TiO2 (P6222, no. 180) / DFT-PBEsol / calculated band gap 3.32 eV; vs experiment: TiO2 (anatase, I41/amd): band gap = 3.3 eV (approximate value)
cubic InP (F-43m, no. 216) / GW (G0W0@PBE) / calculated band gap 1.20 eV; vs experiment: band gap = 1.35 eV (sphalerite, at Γ)
moissanite-6H (SiC), P63mc symmetry prior to optimization / LAK / calculated band gap 2.84 eV; vs experiment: band gap = 2.9 eV (6H, 298 K)
Li2BiNbO6 (R3, no. 146), +1% [0001] uniaxial strain / HSE06@PBE / calculated band gap 3.03 eV
Ga3AlN4 (Cm, no. 8) / DFT-PBE / calculated band gap 2.44 eV; vs experiment: Al0.25Ga0.75N (alloy): optical gap = 4.2 eV (film, nanostructure, 10 K, approximate absorption edge, waveguide layer in GaN quantum dot heterostructure, photoluminescence excitation)
In2Ga3P5 (C2, no. 5) / HSE06@PBE / calculated band gap 2.09 eV; vs experiment: Ga0.6In0.4P (alloy, F-43m): optical gap = 1.85 eV (approximate, 3.5-4 nm film made by ion implantation on GaP(111), optical absorption)
HfSSe (C2/m, no. 12), at a pressure of 6 GPa / rev-vdW-DF2 / calculated band gap 0.00 eV
SnZnSe2 (P4/mmm, no. 123) / DFT-PBEsol / calculated band gap 0.00 eV
Ta2NbCo9 (P-3m1), +1.5% uniaxial strain along [11-20] / DFT-r2SCAN / calculated band gap 0.00 eV
TlPbI3 (Pm-3m, no. 221) / GW (G0W0@PBE) / calculated band gap 2.11 eV; vs experiment: TlPbI3 (perovskite-like): band gap = 2.3 eV
InGa3Sb3As (Cm) / DFT (LDA) / calculated band gap 0.00 eV
cubic BaZrO3, +2.25% [001] uniaxial strain, lateral dimensions fixed / mBJ / calculated band gap 4.02 eV; vs experiment: unstrained BaZrO3 (perovskite, Pm-3m): band gap = 5.0 eV (powder, optical spectroscopy)